Computed values

With PBEsol, we obtain for Hf5MoC4 [P-3m1] a volume of 14.4 Å3/atom.
Calculations on the magnesium manganese nitride Mg₂Mn₂N [P4/mmm] (uniaxial strain ∥ [100]: +0.5%) with PBE (remark: not the ground state) yield a volume of 13.9 Å3/atom.
With PBEsol, we obtain for Ga₃InB₂N₆ [P3m1] a volume of 10.1 Å3/atom.
With PET-OMat-S (machine-learned potential), we obtain for ordered Si₀.₅Ge₀.₅ [Cm] a volume of 23.7 Å3/atom.
Calculations on intermetallic CoPd₃Bi₄ [Cmc2₁] with PBE yield a volume of 21.3 Å3/atom.
Calculations on AlGaAsSb [R3m] with r2SCAN yield a volume of 25.8 Å3/atom.
With optB88-vdW, we obtain for L10 AgAu [P4/mmm] (+2% uniaxial strain along [100]) a volume of 17.8 Å3/atom.
Calculations on ordered Hg₀.₅Zn₀.₅O [Cmmm] with MACE-MPA-0 (machine-learned potential) yield a volume of 16.0 Å3/atom.
With optB88-vdW, we obtain for intermetallic PtZnSn₂ [P-3m1] a volume of 21.9 Å3/atom.
With LDA, we obtain for Cs2Al2Br3F3 [R3m] a volume of 24.5 Å3/atom.
Experiment gives CuGaO2 (R-3m) a volume of 11.32 Å³/atom (diffraction). With PBE+D3(BJ), we obtain for CuGaO₂ (copper gallium oxide) [P4mm] a volume of 12.3 Å3/atom.
Calculations on the strontium zirconium tin oxide Sr₂ZrSnO₆ [P4/m] with PBEsol yield a volume of 13.6 Å3/atom.
With PBE, we obtain for Fe2S3 [R-3c] (-3% uniaxial strain along [0001]) a volume of 13.6 Å3/atom.
Calculations on CrZrCaSrO₆ [Pmmm] with CHGNet 0.3.0 (machine-learned potential) yield a volume of 12.9 Å3/atom.
With GFN1-xTB (tight binding), we obtain for the cobalt gold nickel silicide CoAuNi₂Si₄ [Pm] ((001)-plane biaxial strain: -1%) (remark: doubtful: it relaxed to a cell whose proportions differ from the given one's by over 8%) a volume of 14.1 Å3/atom.
As measured, BiSrS2F (P4/nmm) has a volume of 22.98 Å³/atom (300 K, diffraction). With PBEsol+D3(BJ), we obtain for BiSrS₂F [P4/nmm] a volume of 21.9 Å3/atom.